Simulation summary

SevenNet-0 (machine-learned potential) run on K2SbNbO6 (P4/mmm) finished: atomic volume = 13.3 Å³/atom
SevenNet-0+D3(BJ) (machine-learned potential) run on gamma-InSe (R3m), -1% [0001] uniaxial strain finished: atomic volume = 29.6 Å³/atom
PBE run on HfPt3Si4 (Pm), +0.8% [100] uniaxial strain finished: electronic density of states near the Fermi level (within about 0.2 eV) = 0.505 states/eV per atom, total energy per atom referenced to zero strain = 0.405 meV atom⁻¹, longitudinal stress in uniaxial tension (+) or compression (−) = 1.004 GPa
PBE run on stannite Cu2MnSnS4, [100] axis strained by +1.5%, remaining dimensions unchanged finished: electronic density of states near the Fermi level (within about 0.2 eV) = 0.117 states/eV per atom, spin polarization ratio near the Fermi energy = 18.27 %, maximum local spin moment = 3.985 μB, total energy per atom referenced to zero strain = 1.465 meV atom⁻¹ [expt.: Cu2MnSnS4 (I-42m): ordered moment = 4.28 μB (for Mn, at 2 K, by neutron diffraction, on a single crystal)]
PBEsol run on Cd5ZnS6 (P3m1) (remark: without LO-TO splitting) finished: highest phonon wavenumber at q = 0 (without LO–TO splitting) = 321 cm-1
r2SCAN run on Ge3Sb2Se3Te3 (C2/m) finished: electronic density of states near the Fermi level (within about 0.4 eV) = 0.211 states/eV per atom
PBE run on LiTaO3 (C2/c) finished: ΔHf = -2.67 eV atom⁻¹ [expt.: LiTaO3 (hexagonal, R3c): formation enthalpy = -1419.2 kJ/mol (298 K)]
r2SCAN run on cubic SnTe, (001) biaxial strain, ε = +1.5% finished: total energy per atom referenced to zero strain = 5.496 meV atom⁻¹, average in-plane stress (σxx + σyy)/2 (tensile > 0) = 1.760 GPa